Calculations on the (110) facet of TiNbRu₂ [P4/mmm] (8.6 Å thick) with LDA (remark: doubtful) yield a density of states N(E) averaged over approximately E_F ± 0.2 eV of 0.762 states/eV per atom.
Calculations on the (11-20) facet of SnHfGe₂ [R3m] (17.4 Å thick) with PBE (remark: doubtful: the cells may differ in a second way, such as a distortion that only some of them made, so their differences needn't come from the stated change) yield a density of states N(E) averaged over approximately E_F ± 0.2 eV of 0.450 states/eV per atom.
Calculations on Li₂PdGa [F-43m] with r²SCAN yield a density of states N(E) averaged over approximately E_F ± 0.2 eV of 0.339 states/eV per atom and a Fermi velocity averaged over the Fermi surface of 9.105 10⁵ m/s.
Calculations on the (110) facet of fluorite-type nickel disilicide (7.7 Å thick) with PBE yield a density of states N(E) averaged over approximately E_F ± 0.2 eV of 0.278 states/eV per atom.
Calculations on the (110) surface of Co [Fm-3m] (7.3 Å film) with PBEsol (remark: doubtful) yield a density of states N(E) averaged over approximately E_F ± 0.2 eV of 2.705 states/eV per atom.
With PBEsol, we obtain for the (100) surface of Cu3Se2 [P-421m] (6.2 Å film) a density of states N(E) averaged over approximately E_F ± 0.2 eV of 0.713 states/eV per atom.
Calculations on Pb₃Si₂C₃ [P3m1] with rev-vdW-DF2 yield a density of states N(E) averaged over approximately E_F ± 0.2 eV of 0.197 states/eV per atom.
With PBE, we obtain for CoNiGeSi [P2₁/m] a density of states N(E) averaged over approximately E_F ± 0.2 eV of 0.370 states/eV per atom.
Calculations on the (111) facet of L12 MnNi₃ [Pm-3m] (4.0 Å thick) with PBEsol yield a density of states N(E) averaged over approximately E_F ± 0.2 eV of 1.187 states/eV per atom and a highest spin magnetic moment among all atomic sites of 3.477 Bohr magnetons.
With PBE, we obtain for the (11-20) surface of NbSiC2 [R3m] (8.0 Å film) a density of states N(E) averaged over approximately E_F ± 0.2 eV of 0.295 states/eV per atom.
With PBE, we obtain for a sheet of TiSnS4 [C2/m] (2 layers) (remark: doubtful) a density of states N(E) averaged over approximately E_F ± 0.2 eV of 0.147 states/eV per atom.
With LDA, we obtain for a sheet of WMoAs2I2 [Pm] (1 layer) a density of states N(E) averaged over approximately E_F ± 0.2 eV of 0.426 states/eV per atom.
With PBEsol, we obtain for LiAlSi [P4/nmm] a density of states N(E) averaged over approximately E_F ± 0.2 eV of 0.173 states/eV per atom.
With r²SCAN, we obtain for CaCo₂As₂ [I4/mmm] a density of states N(E) averaged over approximately E_F ± 0.2 eV of 0.464 states/eV per atom, a spin polarization P close to the Fermi level of 14.59 % and a highest spin magnetic moment among all atomic sites of 0.815 Bohr magnetons. In experiments on CaCo2As2 (I4/mmm), the ordered moment is 0.37 μB (for Co, 10 K, saturation magnetisation).
Calculations on TiPdSi2 [P21/m] with PBEsol yield a density of states N(E) averaged over approximately E_F ± 0.2 eV of 0.332 states/eV per atom.
Calculations on the (101) facet of Ca₃Cu₂O₄Cl₂ [I4/mmm] (3.8 Å thick) with PBEsol yield a density of states N(E) averaged over approximately E_F ± 0.2 eV of 0.298 states/eV per atom.
With PBE, we obtain for the (10-10) facet of ordered W₀.₅Mo₀.₅C [P-3m1] (7.6 Å thick) a density of states N(E) averaged over approximately E_F ± 0.2 eV of 0.400 states/eV per atom.
Calculations on the (010) facet of ordered W₀.₅Mo₀.₅ [Cmmm] (8.9 Å thick) with r2SCAN+SOC yield a density of states N(E) averaged over approximately E_F ± 0.2 eV of 0.739 states/eV per atom.
Calculations on the (11-20) facet of palladium ditelluride [P-3m1] (4.0 Å thick) with PBEsol yield a density of states N(E) averaged over approximately E_F ± 0.2 eV of 0.547 states/eV per atom.
Calculations on the (110) facet of Mo₆C₅ [C2/m] (13.2 Å thick) with PBEsol yield a density of states N(E) averaged over approximately E_F ± 0.2 eV of 0.448 states/eV per atom.
With PBEsol, we obtain for CrPtTe₂ [P-3m1] a density of states N(E) averaged over approximately E_F ± 0.2 eV of 0.649 states/eV per atom, a Fermi velocity averaged over the Fermi surface of 4.891 10⁵ m/s, a spin polarization P close to the Fermi level of 5.20 % and a highest spin magnetic moment among all atomic sites of 3.052 Bohr magnetons.
Calculations on the (001) surface of CrSi [P213] (9.1 Å film) with r²SCAN (remark: doubtful) yield a density of states N(E) averaged over approximately E_F ± 0.2 eV of 0.932 states/eV per atom.
Calculations on a sheet of RuOCl₂ [Immm] (1-layer) with PBE+D3(BJ) yield a density of states N(E) averaged over approximately E_F ± 0.2 eV of 0.251 states/eV per atom.
Calculations on HfTa₂C₃ [I4/mmm] with PBEsol yield a density of states N(E) averaged over approximately E_F ± 0.2 eV of 0.283 states/eV per atom.
With rSCAN, we obtain for the (110) facet of TaVRu₂ [P4/mmm] (4.1 Å thick) a density of states N(E) averaged over approximately E_F ± 0.2 eV of 1.211 states/eV per atom.
Calculations on the (100) facet of ordered Sn₀.₅Ge₀.₅ [C2/m] (16.1 Å thick) with PW91 yield a density of states N(E) averaged over approximately E_F ± 0.2 eV of 0.456 states/eV per atom.
Calculations on the (100) facet of MnP-type nickel monosilicide (13.0 Å thick) with r²SCAN yield a density of states N(E) averaged over approximately E_F ± 0.2 eV of 0.406 states/eV per atom.
With PBEsol, we obtain for CoCu₄ [C2/m] a density of states N(E) averaged over approximately E_F ± 0.2 eV of 0.736 states/eV per atom, a spin polarization P close to the Fermi level of -53.91 % and a highest spin magnetic moment among all atomic sites of 1.377 Bohr magnetons.
With PBE, we obtain for a (0001) film of FeCo₂ (thickness ≈ 12 Å, indexed as {111} in the underlying cubic cell, Pd substituted for the outermost Co) a density of states N(E) averaged over approximately E_F ± 0.2 eV of 0.849 states/eV per atom, a spin polarization P close to the Fermi level of -48.00 % and a highest spin magnetic moment among all atomic sites of 2.649 Bohr magnetons.
With r²SCAN, we obtain for Si2CGe [Pmn21] a density of states N(E) averaged over approximately E_F ± 0.2 eV of 0.165 states/eV per atom.
Calculations on the (001) facet of MoCrSi₂ [P2₁] (4.7 Å thick) with LDA (remark: doubtful: the average over energy may be far from the value at the Fermi level itself, and can even change the other way) yield a density of states N(E) averaged over approximately E_F ± 0.2 eV of 0.840 states/eV per atom.
Calculations on Ni₂Cu₃ [C2/m] with LDA yield a density of states N(E) averaged over approximately E_F ± 0.2 eV of 0.755 states/eV per atom.